Simulation summary

As measured, Mn2P (hexagonal, P-62m) has an ordered moment of 1.68 μB (for Mn, 4.2 K, Mn II site).
Task: estimate the DFT-r2SCAN result for Mn2P (F-43m).
Answer: largest atomic magnetic moment 3.43 μ_B, μ0M 0.27 T and magnitude of the spin polarization at the Fermi level 100 %

Task: estimate the r2SCAN+rVV10 result for HgCdAsI2 (P21/c).
Answer: ΔEf -0.36 eV/atom

In experiments on Ba2ZnWO6 (Fm-3m), the volume is 13.37 Å³/atom (diffraction).
Task: estimate the DFT-PBE result for Ba2ZnWO6 (Fm-3m).
Answer: average volume per atom 13.8 Å³/atom

Task: estimate the diffusion Monte Carlo on cohesion (with LDA's fixed nodes) result for RbClF2 (I4/mcm, #140).
Answer: atomisation energy per atom calculated with diffusion QMC 2.61 eV/atom

Task: estimate the DFT-r2SCAN result for MnTi3N3 (P4/mmm, #123).
Answer: net magnetization 0.00 μB per atom

Q: What does RPBE give for Y2Th5O13 (P1) (compare: mixture)?
A: The RPBE equilibrium volume is 15.48 Å³/atom and the energy of formation E_f at the RPBE level is -3.576 eV/atom.

Task: estimate the DFT-r2SCAN result for PbSnF8 (C2/m, #12).
Answer: ΔEf -2.31 eV/atom

Task: estimate the r2SCAN+rVV10 result for Na2CdSe2 (Pbcn).
Answer: theoretical band gap Eg 1.95 eV

Q: What does DFT-HSE06 give for MnCN2 (Pnnm, #58)?
A: The theoretical minimum direct band gap is 3.85 eV.

Q: What does DFT-r2SCAN give for MnFe3 (P4/mmm, #123)?
A: The average volume per atom is 12.2 Å³/atom.

Q: What does DFT-r2SCAN give for Lu2NbO5(OH) (Pc, #7)?
A: The average volume per atom is 11.2 Å³/atom.

Task: estimate the DFT-r2SCAN result for ScCoNi4 (F-43m, #216).
Answer: crystal density 7.63 g cm⁻³, atomization energy per atom 4.77 eV/atom and Fermi-level density of states 0.782 per eV per atom

Q: What does DFT-r2SCAN give for TlReO4 (Cmcm, #63)?
A: The net magnetization is 0.00 μB per atom.

Task: estimate the r2SCAN+rVV10 result for ordered Cs0.5K0.5Au (Fm-3m, #225).
Answer: theoretical band gap Eg 0.54 eV

Q: What does an optimally tuned hybrid (PBE-based) give for HfMoO4(TeO3) (P3)?
A: The tuned SR EXX fraction is 27.5 % and the Wannier function spread (tuning orbital) is 0.95 Å².

Task: estimate the DFT (LDA) result for Bi2ZnO6 (P42/mnm, #136).
Answer: crystal density 8.58 g cm⁻³ and Fermi-level density of states 0.07 per eV per atom